DFT results

| Crystal | Space group | System | lab value | Method | Remark | Result |
|---|---|---|---|---|---|---|
| Be₂HgZn₂Te₅ | I4̄m2, No. 119 | - | - | TASK | doubtful | mean electron mass 0.21 electron masses |
| Au₄In₃Sn₃Sb₂ | R3m, No. 160 | - | - | PBEsol+D3(BJ) | - | density of states within about 0.4 eV of the Fermi level 0.437 states/eV per atom |
| RhIrAl | Fmmm, No. 69 | - | - | SevenNet-0 (machine-learned potential) | - | energy of formation -0.4 eV per atom |
| Ti3Ni4 | R-3 | at 12 GPa | Ti3Ni4 (R-3) at ambient pressure: volume 13.03 Å³/atom (293 K, diffraction) | MEAM (force field) | - | volume 12 Å³ per atom |
| Co₃Pd₂Ni₃ | P3m1, No. 156 | - | - | DFT-HSE06 | doubtful: it includes the strain energy of another functional's geometry | energy of formation 0.0 eV per atom |
| Pt₅NiPdSi₂ | I4̄m2, No. 119 | - | - | DFT-HSE06 | - | density of states within about 0.2 eV of the Fermi level 0.401 states/eV per atom |
| Zr₂Nb₄FeAs₂ | Amm2, No. 38 | - | - | SevenNet-0 (machine-learned potential) | - | bulk modulus 145 GPa |
| V4Co4Zn3Cu | I4mm | - | - | SevenNet-0 (machine-learned potential) | - | shear modulus (Hill average) 39.50 GPa; Young's modulus (Hill average) 110.1 GPa; elastic constant C11 264.8 GPa; elastic constant C12 122.6 GPa; elastic constant C13 139.5 GPa; elastic constant C33 229.3 GPa |